Crystal; Space group; System; Theory; Remark; Result; measured
TiWZn6; P4/mmm, tetragonal; -; vdW-DF2; -; volume per atom 15.3 Å^3/atom; -
fcc Cu; -; -; DFT-PBE; -; volume per atom 11.8 Å^3/atom; volume = 11.50 Å³/atom (diffraction)
Nb2W2C3N; Fmm2, orthorhombic; -; MACE-MPA-0 (machine-learned potential); -; ΔEf -0.26 eV atom⁻¹; -
ordered YSc0.5Al0.5N2; R3m, rhombohedral; -; MACE-MPA-0 (machine-learned potential); -; "shear modulus (VRH average) 104.9 GPa; Young's modulus (Voigt–Reuss–Hill average) 264.7 GPa; single-crystal elastic constant C11 333.0 GPa; single-crystal elastic constant C12 131.2 GPa; single-crystal elastic constant C13 90.15 GPa; single-crystal elastic constant C33 374.9 GPa"; -
ordered Sn0.5Ge0.25Si0.25; Pmm2, orthorhombic; -; DFT-PBE; doubtful; DOS within ~0.2 eV of EF 0.079 states/eV per atom; -
NbSn2S3Se3; P3m1, trigonal; -; PBE+D3(BJ); -; ΔEf -0.59 eV atom⁻¹; -
GdSn3; P4/mmm; -; PET-OMat-S (machine-learned potential); -; volume per atom 26.6 Å^3/atom; GdSn3 (Pm-3m): volume = 25.46 Å³/atom (diffraction)
MnFe6Pt; P4/mmm, tetragonal; under uniaxial strain of -0.5% in the [110] direction; DFT-PBEsol; -; magnetization M 2.15 μB per atom; -
ordered Sn0.75Ge0.25O2; Cmmm, orthorhombic; -; rigid-ion Morse (force field); without LO-TO splitting; top zone-centre optical mode 890 cm-1; -
half-Heusler MgCuBi; -; -; PW91; -; "DOS within ~0.2 eV of EF 0.199 states/eV per atom; mean Fermi speed 7.896 10⁵ m/s"; -
ZrSi2O6; C222; at 4 GPa; DFT-PBE; doubtful; calculated smallest valence-to-conduction band gap at the same k-point 5.378 eV; -
In3Ga3S2Se4; Cm; -2% uniaxial strain along [100]; r2SCAN+D3(BJ); -; electron effective mass 0.16 m0; -